When a sheet of stannous selenide (-2% in-plane biaxial strain) is calculated with PW91, the CBM effective mass is 0.10 mₑ.
When rhombohedral Cs2LiInCl6 [R-3m] (under biaxial strain of +1.6% in the (0001) plane) is calculated with HSE06@PBE, the calculated direct gap Eg,dir is 4.717 eV.
We ran PET-OMat-S (machine-learned potential) on trigonal Co3Cu [P-3m1] and found that its frequency of the lowest Γ-point optical mode (negative values denote imaginary frequencies) is 50.45 cm-1.
When hexagonal Ti3Pb [P6_3/mmc] (under biaxial strain of +3.6% in the (0001) plane) is calculated with LDA (VWN), the calculated energy band gap is 0.0 eV.
When NbSeTe [P-3m1] is calculated with PBE+D3(BJ), the E_rel (reference: P-6m2 ordering, 30% unlike pairs) is -2.784 meV per atom.
We ran SevenNet-0 (machine-learned potential) on hexagonal Ti3Co3Ge2Si [P-6] (under biaxial strain of -1% in the (0001) plane) and found that its elastic strain energy is 1.381 meV per atom and its average in-plane stress (σxx + σyy)/2 (tensile > 0) is -1.683 GPa.
Experimentally, unstrained CuCl (F-43m) has a highest zone-centre phonon of 166 cm⁻¹ (4.2 K, inelastic neutron scattering). We ran DFT-PBEsol on zinc-blende copper monochloride [F-43m] (under biaxial strain of +1.5% in the (110) plane) (remark: without LO-TO splitting) and found that its maximum zone-center phonon frequency (no LO-TO splitting) is 190 cm-1.
In the lab, CoF2 (P42/mnm) shows an ordered moment of 2.57 μB (for Co, at a low temperature). When rutile-type cobaltous fluoride is calculated with r²SCAN+rVV10, the largest local spin magnetic moment μ_spin is 2.742 Bohr magnetons.
When tetragonal InSi2PO8 [I-4m2] is calculated with DFT-PBEsol, the calculated energy band gap is 0.0 eV.
We ran MS2 on NaLiClBr [R3m] (-2.25% uniaxial strain along [0001], other dimensions held) and found that its calculated energy band gap is 5.4 eV.
Experiment gives unstrained Hg2SnSe4 (I-4) a volume of 27.55 Å³/atom (diffraction). We ran MACE-MPA-0+D3(BJ) (machine-learned potential) on tetragonal Hg2SnSe4 [I-4] (under biaxial strain of -3% in the (001) plane) and found that its mean atomic volume is 28 Å³ per atom.
When trigonal TiRu3Al2 [P-3m1] is calculated with PET-OMat-S (machine-learned potential), the ΔHf is -0.7 eV per atom.